Q: What does PET-OMAD-S (machine-learned potential) give for Zr2TaNbGe2 (zirconium tantalum niobium germanide) [Immm, no. 71]?
A: The atomic volume is 18 Å³/atom.

Task: estimate the PET-OMat-S (machine-learned potential) result for intermetallic Fe3In4 [C2/m, no. 12].
Answer: atomic volume 20 Å³/atom

Task: estimate the r²SCAN+D3(BJ) result for In3GaSe3S [Cm, no. 8] (biaxial ε_∥ = +2%, (100) plane).
Answer: atomic volume 28 Å³/atom

Task: estimate the MACE-MPA-0 (machine-learned potential) result for intermetallic Ti4MnPd3 [P4/mmm, no. 123].
Answer: atomic volume 15 Å³/atom

Q: What does HSE06+D3 give for InSeBr [P63mc, no. 186]?
A: The atomic volume is 29 Å³/atom.

Q: What does MACE-MPA-0 (machine-learned potential) give for Pd8AuGe2 (palladium gold germanide) [C2/m, no. 12]?
A: The atomic volume is 16 Å³/atom.

Task: estimate the PET-OMat-S (machine-learned potential) result for Ba2Mg3Sb2O2 [I4/mmm, no. 139].
Answer: atomic volume 23 Å³/atom

Task: estimate the SevenNet-0 (machine-learned potential) result for intermetallic Fe5Co3NiPd [Cm, no. 8] (ε_[010] = -0.75%, uniaxial).
Answer: atomic volume 12 Å³/atom

Q: What does r²SCAN+rVV10 give for TiNi6Si (titanium nickel silicide) [P4/mmm, no. 123]?
A: The atomic volume is 11 Å³/atom.

Task: estimate the vdW-DF-C09 result for AuBSe2 [I-42d].
Answer: atomic volume 19 Å³/atom

Q: What does r²SCAN-L give for orthorhombic CsPbBr3?
A: The atomic volume is 38 Å³/atom.
In the lab, CsPbBr3 (Pnma) shows a volume of 39.66 Å³/atom (293 K, diffraction).

Q: What does GGA-PBEsol give for Zn4S3Te [R3m, no. 160] (at p = 2 GPa)?
A: The atomic volume is 21 Å³/atom.

Task: estimate the GGA-PBEsol result for V5S4 (vanadium sulfide) [I4/m, no. 87] (ε_[001] = +1%, uniaxial).
Answer: atomic volume 14 Å³/atom
In experiments on unstrained V5S4 (I4/m), the volume is 14.47 Å³/atom (diffraction).

Task: estimate the PET-OMAD-S (machine-learned potential) result for Mo5Ge3 (molybdenum germanide) [I4/mcm, no. 140] (ε_[001] = -0.75%, uniaxial).
Answer: atomic volume 15 Å³/atom

Q: What does DFT-LDA give for Ga4NP3 [P3m1, no. 156] (ε_[1-100] = +1%, uniaxial)?
A: The atomic volume is 18 Å³/atom.

Task: estimate the PET-OMAD-S (machine-learned potential) result for intermetallic YGa [Cmcm, no. 63] (ε_[100] = +2%, uniaxial).
Answer: atomic volume 23 Å³/atom
As measured, unstrained YGa (Cmcm) has a volume of 23.79 Å³/atom (diffraction).